Computed values

With PBE, we obtain for B1 lanthanum monoselenide an elastic constant C44 of 16.70 GPa, a Drude plasma energy (mean over directions) of 5.320 eV, a resistivity times mean free path, ρλ (mean over directions) of 12.03 10⁻¹⁶ Ω m², a Poisson's ratio (Hill average) of 0.299, a longitudinal speed of sound in a polycrystal of 4.203 km/s and a transverse speed of sound in a polycrystal of 2.250 km/s. With PET-OMAD-S (machine-learned potential), we obtain for zinc blende beryllium selenide in #216 (at 8 GPa) a volume of 15 Å³ per atom. Calculations on NiAs-type ScTe in P63/mmc with r2SCAN yield a phonon-limited resistivity at 300 K of 45 μΩ cm. Experimentally, CaAu5 (F-43m) has a band gap of 0 eV (AuBe5 type, a metal, no gap). Calculations on CaAu5 in #216 with PBE yield a theoretical band gap of 0.0 eV. Measurements on unstrained InP (F-43m) find a hole mass of 0.6 m_e (298 K, density-of-states), a shear modulus of 33 GPa and a Young's modulus of 86 GPa. With PBEsol, we obtain for zinc blende indium phosphide (+1.5% uniaxial strain along [001]) a hole mass (harmonic mean over directions) of 0.104 m_e, a shear modulus (Hill average) of 32.22 GPa, a Young's modulus (Hill average) of 83.08 GPa, an energy relative to the unstrained cell of 0.977 meV/atom and a uniaxial stress, positive in tension of 0.858 GPa. In experiments on SiC (P63mc), the band gap is 3.2 eV (2H). Calculations on wurtzite silicon carbide with r2SCAN yield a theoretical band gap of 2.7 eV. With PBE, we obtain for rock salt magnesium sulfide in #225 a theoretical band gap of 2.8 eV. With PBEsol, we obtain for ScGaN2 in #166 an elastic constant C33 of 428.9 GPa, an elastic constant C44 of 84.75 GPa, a Poisson's ratio (Hill average) of 0.292, a longitudinal speed of sound in a polycrystal of 7.905 km/s, a transverse speed of sound in a polycrystal of 4.284 km/s and an elastic Debye temperature of 654.9 K. Calculations on Cd2STe in #115 (+0.75% biaxial strain in the (001) plane) with Stillinger-Weber (force field) yield a volume of 29 Å³ per atom. In experiments on unstrained AlAs (F-43m), the electron mass is 0.71 m_e (density-of-states, X minimum). With PBE+D3, we obtain for zinc-blende AlAs in F-43m (+1% uniaxial strain along [001]) (remark: doubtful) an electron effective mass of 0.32 electron masses. Measurements on AuCu (P4/mmm) find a volume of 14.39 Å³/atom (diffraction). Calculations on AuCu I with EAM (force field) (remark: doubtful: it relaxed to a cell whose proportions differ from the given one's by over 8%) yield a volume of 14 Å³ per atom. With LDA, we obtain for AlB2P2As in #119 (+1% uniaxial strain along [001]) a theoretical band gap of 0.4 eV. In the lab, CdS (ZnS type) shows a formation enthalpy of -162 kJ/mol, or -0.84 eV/atom. With r²SCAN+D4, we obtain for CdS in P63/mmc a formation energy of -0.7 eV per atom. Calculations on Rh3Ni in #187 with r2SCAN yield a volume of 13 Å³ per atom. As measured, unstrained LiF (Fm-3m) has a volume of 8.17 Å³/atom (diffraction). Calculations on lithium fluoride in #225 (+1% biaxial strain in the (111) plane) with PBE yield a volume of 9 Å³ per atom. Calculations on Ag2CuAl in #119 with EAM (force field) (remark: without LO-TO splitting) yield a highest zone-center phonon of 249 cm⁻¹. Calculations on Sr2SeS in #123 with PBE yield a bulk modulus of 45 GPa. With PET-OMAD-S (machine-learned potential), we obtain for LiAg2Ge in Fm-3m (remark: without LO-TO splitting) a highest zone-center phonon of 328 cm⁻¹. With PBE, we obtain for WTiN in R3m a volume of 12 Å³ per atom. With PBE0@PBE, we obtain for BPSe4 in I-4 a theoretical smallest direct gap of 3.086 eV. Calculations on 2H-SiGe (-0.8% biaxial strain in the (0001) plane) with LDA+SOC (remark: doubtful: the gap is so narrow that the bands may be inverted) yield a hole mass (harmonic mean over directions) of 0.167 m_e. With PBEsol, we obtain for Sc3ZnC in #221 a density of 3.969 g/cm³, a mean distance to the nearest neighbour of 2.416 Å, a lattice constant a of 4.461 Å and a mean distance from the Zn site to its 12 nearest neighbours of 3.155 Å. Calculations on NaTlS2 in #166 with r2SCAN yield a formation energy of -0.7 eV per atom. Calculations on MgAgSn in #216 with TPSS yield an elastic constant C44 of 26.06 GPa, a Poisson's ratio (Hill average) of 0.341, a longitudinal speed of sound in a polycrystal of 3.827 km/s, a transverse speed of sound in a polycrystal of 1.881 km/s and an elastic Debye temperature of 221.5 K. Calculations on YMg in R-3m with PBEsol yield an elastic constant C33 of 96.75 GPa, an elastic constant C44 of 17.95 GPa, a highest zone-centre vibration of the computed cell of 229.4 cm⁻¹, a Poisson's ratio (Hill average) of 0.287, a longitudinal speed of sound in a polycrystal of 4.505 km/s and a transverse speed of sound in a polycrystal of 2.463 km/s. Calculations on HfNi2Si2 in #69 with PBEsol yield a density of states within about 0.4 eV of the Fermi level of 0.552 states/eV per atom, a shear modulus (Hill average) of 86.18 GPa, a Young's modulus (Hill average) of 224.8 GPa, a highest zone-centre vibration of the computed cell of 521.6 cm⁻¹, a Poisson's ratio (Hill average) of 0.304 and a longitudinal speed of sound in a polycrystal of 5.888 km/s. In experiments on unstrained BP (cubic, F-43m), the density is 2.97 g/cm³. Calculations on zinc-blende BP in F-43m (+1.2% biaxial strain in the (001) plane) with PBEsol yield a density of 2.946 g/cm³, a mean distance to the nearest neighbour of 1.970 Å, a shortest distance from B to its first shell of neighbours of 1.970 Å, a longest distance from B to its first shell of neighbours of 1.970 Å and a strain normal to the (001) plane of -0.568 %. With PBEsol, we obtain for Na3As-type rubidium antimonide (remark: without LO-TO splitting) a highest zone-center phonon of 93 cm⁻¹. With PBEsol, we obtain for Zr2N2S in P-3m1 (-1% biaxial strain in the (0001) plane) an elastic constant C13 of 107.4 GPa, an elastic constant C33 of 269.6 GPa, an elastic constant C44 of 101.9 GPa, an energy relative to the unstrained cell of 3.287 meV/atom, a mean in-plane stress, positive in tension of -3.706 GPa and a Poisson's ratio (Hill average) of 0.294. As measured, CuZn (zhanghengite, Pm-3m) at ambient pressure has a density of 8.32 g/cm³ (calculated from X-ray cell). As measured, CuZn (β', B2, Pm-3m) at ambient pressure has a = 2.94 Å (phase below 450 °C). With PBEsol, we obtain for β′-CuZn (at 12 GPa) a lattice constant a of 2.839 Å, a density of 9.354 g/cm³, a mean distance to the nearest neighbour of 2.459 Å, a shortest distance from Zn to its first shell of neighbours of 2.459 Å, a longest distance from Zn to its first shell of neighbours of 2.459 Å and a change in volume of -7.066 %. Experiment gives YZn (Pm-3m) a bulk modulus of 62 GPa. With PET-OMAD-S (machine-learned potential), we obtain for YZn in #166 a bulk modulus of 59 GPa. Calculations on Ga2AlN3 in #119 (+1% biaxial strain in the (001) plane, other dimensions held) with PBEsol yield an energy relative to the unstrained cell of 2.326 meV/atom.